First-principles data

Q: What does HSE03 give for cubic RbCaH3 in No. 221?
A: The atomic volume is 18.6 Å³/atom.
Measurements on RbCaH3 (Pm-3m) find a volume of 18.80 Å³/atom (diffraction).

Task: estimate the LDA result for SrPdPt2O6 in Cmmm.
Answer: atomic volume 11.9 Å³/atom

Q: What does HSE06+D3 give for MoF6 in Im-3m (at 6 GPa)?
A: The atomic volume is 14.6 Å³/atom.
Measurements on MoF6 (Pnma) at ambient pressure find a volume of 14.21 Å³/atom (diffraction).

Task: estimate the HSE06+D3 result for triclinic NO2 in No. 2 (under 3 GPa pressure).
Answer: atomic volume 11.3 Å³/atom
Measurements on NO2 (P21/c) at ambient pressure find a volume of 13.54 Å³/atom (228 K, diffraction).

Task: estimate the PET-MAD-S 1.6 (machine-learned potential) result for PbSn2HgS4 in Cmmm.
Answer: atomic volume 24.2 Å³/atom

Task: estimate the GGA-PBEsol result for monoclinic SrGaTaSe5 in No. 15.
Answer: atomic volume 26.0 Å³/atom

Q: What does GGA-PBEsol give for coesite (SiO2) (+1.6% biaxial strain parallel to (010))?
A: The atomic volume is 11.9 Å³/atom.
As measured, unstrained SiO2 (C2/c) has a volume of 11.39 Å³/atom (diffraction).

Task: estimate the LDA result for tetragonal Pd6NiBi in No. 123 (ε_[001] = +1%, uniaxial).
Answer: atomic volume 14.8 Å³/atom